At the PET-OMat-S (machine-learned potential) level, hexagonal Y6CoBi2 (P-62m) shows an average volume per atom of 27.9 A^3/atom.

At the PET-OMAD-S (machine-learned potential) level, tetragonal Au8Sn (I4/mmm) shows an average volume per atom of 17.6 A^3/atom.

According to PBEsol, monoclinic Mg2Cd2SeTe3 (Pm) has an average volume per atom of 31.9 A^3/atom.

At the HSE06 level, monoclinic KRbCd2Ir2Cl12 (C2) shows an average volume per atom of 29.5 A^3/atom.

According to r2SCAN+D3(BJ), monoclinic dibismuth tetroxide (C2/c) has an average volume per atom of 14.0 A^3/atom. In experiments on BiO2 (C2/c), the volume is 13.98 Å³/atom (diffraction).

At the r2SCAN+rVV10 level, orthorhombic YSc2GaO (Cmcm) shows an average volume per atom of 17.9 A^3/atom.

At the PBEsol level, Al6SO2Se6 (Imm2) shows an average volume per atom of 23.0 A^3/atom.

According to PBEsol, Hf4SiP (P4/mcc) has an average volume per atom of 17.7 A^3/atom.